Calculated properties

Q: What does PBE+U give for La2MnO4 (P42/ncm)?
A: The largest single-site spin moment (m_max) is 4.510 μ_B.

Q: What does DFT-PBEsol give for Ca2Cr2O5 (Pbam) (+1% biaxial strain in the (001) plane) (remark: not the ground state)?
A: The largest single-site spin moment (m_max) is 2.179 μ_B, the E_strained − E_unstrained is 1.290 meV atom⁻¹ and the mean in-plane stress (negative in compression) is 1.714 GPa.

Q: What does DFT-HSE06 give for Fe4N (Pm-3m)?
A: The largest single-site spin moment (m_max) is 3.153 μ_B.
Measurements on Fe4N (Pm-3m) find an ordered moment of 3 μB (perovskite type, for Fe, Fe(e) site).

Q: What does DFT-r2SCAN give for Li2Co2O3 (P43212)?
A: The largest single-site spin moment (m_max) is 2.480 μ_B.

Task: estimate the LDA+U result for FeOCl (P2/c) (-1.5% uniaxial strain along [100], other dimensions held).
Answer: largest single-site spin moment (m_max) 4.005 μ_B

Task: estimate the PBE+U result for CuZn2As2O8 (P-1).
Answer: largest single-site spin moment (m_max) 0.693 μ_B

Q: What does DFT-PBE give for La16Mn2Al11 (P-62m)?
A: The largest single-site spin moment (m_max) is 3.520 μ_B.

Q: What does DFT-r2SCAN give for BaScFe2O5 (P4/nmm)?
A: The largest single-site spin moment (m_max) is 3.860 μ_B.

Q: What does PBE+U give for LiCrO2 (C2/m)?
A: The largest single-site spin moment (m_max) is 2.887 μ_B.
As measured, LiCrO2 (R-3m) has an ordered moment of 2.68 μB (for Cr, neutron diffraction).

Q: What does RPBE give for Fe3O2F4 (Pmn21) (remark: not the ground state)?
A: The largest single-site spin moment (m_max) is 4.034 μ_B.

Task: estimate the DFT-PBE result for GdNbO4 (Cmmm).
Answer: largest single-site spin moment (m_max) 6.762 μ_B

Task: estimate the DFT-PBE result for K4Ni7In2 (R-3m).
Answer: largest single-site spin moment (m_max) 0.710 μ_B

Q: What does DFT-PBE give for LaCo4P12 (Im-3)?
A: The largest single-site spin moment (m_max) is 0.000 μ_B.

Task: estimate the DFT-HSE06 result for H4MnO2Br2 (C2/m) (+3% uniaxial strain along [010]) (remark: not the ground state).
Answer: largest single-site spin moment (m_max) 4.587 μ_B

Task: estimate the HSE03 result for CeNiAs (P63/mmc).
Answer: largest single-site spin moment (m_max) 0.987 μ_B

Q: What does DFT-PBEsol give for InMnF4 (P-43m)?
A: The largest single-site spin moment (m_max) is 4.203 μ_B.

Task: estimate the DFT-r2SCAN result for Sr3ZnV2O9 (P-3m1).
Answer: largest single-site spin moment (m_max) 0.000 μ_B

Task: estimate the DFT-PBE result for La2Co2Al (P4/mbm).
Answer: largest single-site spin moment (m_max) 0.180 μ_B

Task: estimate the revPBE+U result for CdCl2-type CoCl2.
Answer: largest single-site spin moment (m_max) 2.719 μ_B
In experiments on it, the ordered moment is 3.1 μB (rhombohedral, for Co, neutron diffraction).

Task: estimate the DFT-PBE result for SrCaMn2O6 (P4/mmm) (remark: not the ground state).
Answer: largest single-site spin moment (m_max) 2.874 μ_B

Task: estimate the DFT-PBEsol result for spinel Co3O4.
Answer: largest single-site spin moment (m_max) 2.277 μ_B
In experiments on it, the ordered moment is 3.4 μB (spinel, for Co, neutron diffraction).

Q: What does DFT-PBEsol give for FeScO3 (R32) (remark: not the ground state)?
A: The largest single-site spin moment (m_max) is 3.754 μ_B.
Experiment gives FeScO3 (R3c) an ordered moment of 3.71 μB (for Fe, roughly, at 5 K).

Q: What does DFT-PBE give for V3Co2Ni2C7 (Cmcm)?
A: The largest single-site spin moment (m_max) is 0.000 μ_B.

Q: What does DFT-PBE give for LuVHg (Fmm2) (-3% biaxial strain in the (010) plane)?
A: The largest single-site spin moment (m_max) is 2.324 μ_B.